monoclinic Hf(TeO<sub>3</sub>)<sub>2</sub> (P2<sub>1</sub>/c, No. 14), temperature: 300; r2SCAN+rVV10; lattice thermal conductivity along c at 300 K by the Boltzmann equation in r2SCAN 1.30 W/(m K)
orthorhombic Lu<sub>3</sub>SiSe<sub>2</sub> (Immm, No. 71); DFT (r2SCAN); net magnetic moment 0.00 μB/atom
orthorhombic BiInS<sub>2</sub> (Pnma, No. 62), spin polarization neglected; r2SCAN+rVV10; density 6.00 g/cm³; cohesive energy 3.30 eV/atom; states at Fermi level 0.032 per eV per atom
IrOs2Te6 (Pnma), compare: mixture; LDA against the same mixture relaxed again; energy in LDA above the mixture of its competing phases 17 meV per atom
rhombohedral Ba<sub>5</sub>Nd<sub>3</sub>F<sub>19</sub> (R3m, No. 160); DFT (r2SCAN); formation energy -4.30 eV/atom
GeF4 (I4/mmm), (001) surface; r2SCAN+rVV10; ionization energy 11.01 eV
orthorhombic LuBeCrO<sub>4</sub> (Pnma, No. 62); DFT (r2SCAN); shear modulus 98 GPa; Young's modulus 247 GPa
rhombohedral SiAs (R3m, No. 160); hybrid DFT (HSE06); calculated least direct gap 2.29 eV; calculated band gap with spin-orbit coupling 0.87 eV; vs experiment: SiAs (C2/m): band gap = 1.45 eV (powder, diffuse reflectance)
AlB2-type TaB<sub>2</sub> (P6/mmm, No. 191); linear response in r2SCAN; electron-phonon coupling λ 1.12
perovskite LaHfO<sub>2</sub>N; DFT (r2SCAN); volume 13.8 Å³/atom
cubic Nb<sub>3</sub>W (Fm-3m, No. 225), spin-orbit: if heavy; Eliashberg theory (on r2SCAN's linear response, with PBEsol's spin-orbit correction); superconducting temperature by isotropic Eliashberg theory 5.5 K; superconducting temperature by anisotropic Eliashberg theory in r2SCAN, with any correction for spin-orbit coupling 5.7 K; electron-phonon coupling λ 0.78; logarithmic mean energy of the phonons that couple in r2SCAN, with any correction for spin-orbit coupling 14.6 meV; Sommerfeld coefficient γ in r2SCAN, with any correction for spin-orbit coupling 17.49 mJ/(mol K²); London penetration depth without defects in r2SCAN, with any correction for spin-orbit coupling 31 nm
LuCoGe (P-62m), double counting: fixed, bands: r2scan, kelvin: 600; r2SCAN+DMFT at 600 K with a fixed double counting (remark: with mostly assumed scattering); paramagnet's electronic thermal conductivity at 600 K by DMFT 13.2 W/(m K)
tetragonal In<sub>2</sub>SbP (I-42d, No. 122); strained cells' stresses (r2SCAN+rVV10); longitudinal modulus, as AMSET was given it 94 GPa
monoclinic HgZn<sub>2</sub>Te<sub>3</sub> (Cc, No. 9), (22-1) slab; DFT (r2SCAN); surface energy 0.33 J/m2
KCuO2 (Cmcm), temperature: 300; Boltzmann equation in r2SCAN+U; mean lattice thermal conductivity at 300 K by the Boltzmann equation in r2SCAN+U 6.19 W/(m K); lattice thermal conductivity in r2SCAN+U at 300 K in the worst direction 2.11 W/(m K); ratio of the lattice thermal conductivity in r2SCAN+U at 300 K in the best direction to that in the worst 6.2; mean width of the phonons, as a share of their frequency, in r2SCAN+U at 300 K 2.5 %; share of the lattice thermal conductivity that is tunnelling between modes at 300 K by the Boltzmann equation in r2SCAN+U 4.01 %
InTi2O5 (C2/m); revTPSS; density 4.77 g/cm³
trigonal PdTe<sub>2</sub> (P-3m1, No. 164); Eliashberg theory (on r2SCAN's linear response, with PBEsol's spin-orbit correction); coherence length without defects in r2SCAN, with any correction for spin-orbit coupling 472 nm; product of λ and the phonons' mean square energy in r2SCAN, with any correction for spin-orbit coupling 79 meV²; logarithmic mean energy of the phonons that couple in r2SCAN, with any correction for spin-orbit coupling 9.8 meV
orthorhombic LiZnSiB<sub>6</sub> (Cmce, No. 64); DFT (r2SCAN); net magnetic moment 0.00 μB/atom
orthorhombic Rh<sub>4</sub>BeSi<sub>2</sub> (Pnma, No. 62); DFT (r2SCAN); volume 12.3 Å³/atom
tetragonal Ag<sub>3</sub>In<sub>8</sub>Ga (P422, No. 89), (110) slab; DFT (r2SCAN); work function 4.15 eV
R-phase BiFeO<sub>3</sub>; derived from displacements and Berry phases for the dielectric response (r2SCAN+U); mean frequency of the polar vibrations 139 cm⁻¹
orthorhombic AuZn<sub>2</sub> (Pnma, No. 62), wavelength: 633, thickness: 10; DFT (r2SCAN); yellowness b* -1; chroma C* 7; share of sunlight that a flat surface absorbs 23 %; transmittance of daylight through a film 10 nm thick 27 %; width of the hyperbolic range of photon energy 0.00 eV; contrast of the reflectance between polarisations at 633 nm 7 points
rhombohedral Ni<sub>10</sub>Si<sub>2</sub>AsO<sub>16</sub> (R-3m, No. 166); r2SCAN+U; volume 9.7 Å³/atom
Cs2KSb (F-43m), (210) surface; r2SCAN+rVV10 (remark: may be polar); surface energy 0.35 J/m2
orthorhombic HgZnSe<sub>2</sub> (Pna2<sub>1</sub>, No. 33), temperature: 300; DFT (PBEsol); share of the heat-carrying phonons' scattering that is by four-phonon collisions at 300 K by the Boltzmann equation in PBEsol 27.0 %; free path beyond which half of the heat is carried at 300 K by the Boltzmann equation in PBEsol 77.2 nm
monoclinic CsVN<sub>2</sub> (C2/c, No. 15), (110) slab; DFT (r2SCAN); surface energy 0.20 J/m2
rhombohedral (H<sub>3</sub>O)<sub>2</sub>TeCl<sub>6</sub> (R-3, No. 148); DFT (r2SCAN); shear modulus 5 GPa; Young's modulus 12 GPa
cubic RbTeO<sub>3</sub> (Fm-3m, No. 225); hybrid DFT (HSE06); calculated least direct gap 1.98 eV
KVO3 (Pbcm); r2SCAN+rVV10; formation energy -2.57 eV/atom; vs experiment: formation enthalpy = -1170 kJ/mol, or -2.425 eV/atom (orthorhombic)
L12 Cu<sub>3</sub>Al; r2SCAN, from the Fermi surface; mean plasma frequency 9.18 eV
monoclinic Pt<sub>2</sub>Ga<sub>2</sub>O<sub>7</sub> (C2/m, No. 12); DFT (r2SCAN); shear modulus 39 GPa; Young's modulus 101 GPa
MgSn2Sb3 (P-3m1); DFT (r2SCAN); density 6.21 g/cm³; energy above competing phases 110 meV/atom; cohesive energy 2.69 eV/atom; states at Fermi level 0.60 per eV per atom